1. Hf₃Ge₃N₈ (R3̄m, no. 166), under biaxial strain of +1.5% in the (112̄0) plane: DFT (PBEsol) ε_s 28.7
2. TaCuGaAl (Pmmm, no. 47): HSE06 hybrid DFT computed bandgap 0.00 eV
3. CsNaPH (P3m1, no. 156): optB88-vdW computed bandgap 1.19 eV
4. PdNiGe (P4/nmm, no. 129), uniaxially strained by +1.5% along [110], zero transverse strain: HSE06 hybrid DFT electronic density of states near the Fermi level (within about 0.2 eV) 0.134 states/eV per atom, ΔE vs. the undeformed cell 2.548 meV atom⁻¹, stress along the uniaxial loading direction (positive for tension) 3.977 GPa
5. In₂AlAsSb₂ (I4̄m2, no. 119): DFT (PBEsol) average volume per atom 30.6 Å^3/atom
6. In3GaAs2Sb2 (Pmm2): HISS computed bandgap 0.31 eV
7. monoclinic arsenic tritelluride: r2SCAN+D3(BJ) average volume per atom 29.1 Å^3/atom [experimental value: volume 28.25 Å³/atom (diffraction)]
8. MgMoSe₄ (P2/c, no. 13): DFT (PBEsol) electronic density of states near the Fermi level (within about 0.4 eV) 0.468 states/eV per atom, Voigt–Reuss–Hill shear modulus 14.76 GPa, E_VRH 40.49 GPa, Hill-averaged Poisson ratio 0.372, longitudinal acoustic velocity (polycrystalline average) 3.699 km/s, shear sound speed (polycrystalline) 1.669 km/s
9. TaWMoRh (P4mm, no. 99): DFT (PBEsol) mean ρ_0 × λ over crystal directions 8.661 10⁻¹⁶ Ω m², ab-plane ρ × λ 8.130 10⁻¹⁶ Ω m², product of resistivity and electron mean free path along the c direction 9.959 10⁻¹⁶ Ω m², Hill-averaged Poisson ratio 0.348, longitudinal acoustic velocity (polycrystalline average) 5.122 km/s, shear sound speed (polycrystalline) 2.472 km/s
10. Sb3Al2N5 (I-4m2), on the lattice of In3Al2N5: HSE06 hybrid DFT electronic density of states near the Fermi level (within about 0.2 eV) 0.268 states/eV per atom
11. CdSiN₂ (I4̄2d, no. 122), under biaxial strain of -1.2% in the (001) plane: HSE06 hybrid DFT computed E_g^dir 3.680 eV, ΔE vs. the undeformed cell 2.429 meV atom⁻¹, average in-plane stress (tensile positive) -2.803 GPa
12. SrRhP (P6̄m2, no. 187): DFT (PBEsol) bulk modulus 93 GPa